First-principles data

Crystal & Symmetry & System & expt. & Method & Remark & Result \\
\hline
Al3B5N8 & Cm & neutral B vacancy (site 4 of 5), 32-atom cell & - & PBEsol & - & net spin moment of the cell 1.063 μB; largest spin moment on one atom 0.233 μB \\
antifluorite dilithium sulfide & - & (111) facet, 9.9 Å slab & - & PBEsol & - & ionization energy 4.70 eV \\
Ga5As4Bi & Cm & Se substituting for As (site 2 of 2), 1 in 12 & - & LDA & doubtful: it includes the strain energy of another functional's geometry & substitution energy 0.26 eV \\
alpha-cristobalite silicon(IV) oxide & - & (001) facet, 8.9 Å slab & bulk SiO2 (quartz, P3121): band gap 9.0 eV (approximate) & HSE06@PBE & - & theoretical band gap 5.48 eV \\
Al$_{2}$InP$_{3}$ & P3m1, trigonal & (11$\bar{2}$0) facet, 7.9 Å slab & - & HSE06@PBE & - & electron affinity 3.96 eV \\
InGa5Se6 & Cm & - & - & LDA & - & mean electron effective mass 0.09 m_e \\
Co$_{2}$ZnS$_{4}$ & I4$_{1}$/amd, tetragonal & Li atom occupying a Zn lattice site, substituted fraction x = 1/4 & - & LDA & doubtful & net spin moment of the cell 0.056 μB; largest spin moment on one atom 0.004 μB \\
CuScS$_{2}$ & P3m1, trigonal & (11$\bar{2}$0) facet, 7.5 Å slab & - & PBE & - & mean distance to the nearest neighbour 2.315 Å; distance between the film's outermost nuclei 6.035 Å; shortest distance between two atoms 2.238 Å \\
Al$_{2}$GaInSb$_{4}$ & R3m, rhombohedral & (11$\bar{2}$0) facet, 11.0 Å slab & - & PBE & - & theoretical band gap 0.53 eV \\
hafnium(IV) silicate & F$\bar{4}$3m, cubic & - & - & HSE06@PBE & - & theoretical smallest direct gap 6.356 eV \\
palladium monotelluride & - & (11$\bar{2}$0) thin film, ≈10 Å thick, Pd → Ca substitution at the outermost Pd sites & - & HSE06 & - & theoretical band gap 0.00 eV \\
quartz-type germanium(IV) oxide & - & - & volume 13.54 Å³/atom (298 K, diffraction) & MACE-MPA-0 (machine-learned potential) & - & volume 14.4 Å³/atom \\
TaVC2 & R-3m & - & - & PET-MAD-S 1.6 (machine-learned potential) & - & volume 10.0 Å³/atom \\
platinum disulphide & P$\bar{3}$m1, trigonal & two-dimensional structure, 1-layer-thick film & - & HSE06 & - & electron affinity 4.35 eV \\
NiAs-type NiBi & P6$_{3}$/mmc, hexagonal & (10$\bar{1}$0) facet, 10.7 Å slab & - & PBEsol & - & surface energy 0.87 J/m2 \\
hexagonal In2GaAlO6 & P-6m2 & substitutional Pb impurity at the In site (Pb_In), 1 out of 6 & - & PET-OMat-S (machine-learned potential) & - & substitution energy 2.43 eV \\
Sn$_{5}$CuO$_{6}$ & P4mm, tetragonal & - & - & TPSS & - & density of states within about 0.4 eV of the Fermi level 0.138 states/eV per atom \\
BiSbTeSe2 & R3m & - & - & PBE+D3(BJ) & - & volume 28.9 Å³/atom \\
AlGaN$_{2}$ & P3m1, trigonal & neutral vacant Al site, simulation box of 36 atoms & - & PBEsol & doubtful: the moment doesn't fit the electron count, so bands are partly filled on this k-mesh & net spin moment of the cell 0.582 μB; largest spin moment on one atom 0.467 μB \\
Ni$_{2}$PdPt & Pmmm, orthorhombic & (110) facet, 8.7 Å slab & - & PBEsol & - & work function 5.31 eV \\
antifluorite Be2B & Fm-3m & neutral Be vacancy, 48-atom cell & - & MS2 & - & density of states within about 0.4 eV of the Fermi level 0.249 states/eV per atom \\
K$_{2}$As$_{2}$SnS$_{6}$ & P$\bar{3}$, trigonal & - & volume 25.59 Å³/atom (293 K, diffraction) & MACE-MPA-0 (machine-learned potential) & - & volume 26.1 Å³/atom \\
L12 SnPd$_{3}$ & - & (111) facet, 11.5 Å slab & - & HSE06 & - & theoretical band gap 0.00 eV \\
rhombohedral Bi & R-3m & (11-20) surface, 6.9 Å film & bulk Bi (R-3m): smallest direct gap 0.01 eV (0 K, L-point gap of a semimetal, indirect band overlap) & PBE & - & theoretical smallest direct gap 0.403 eV \\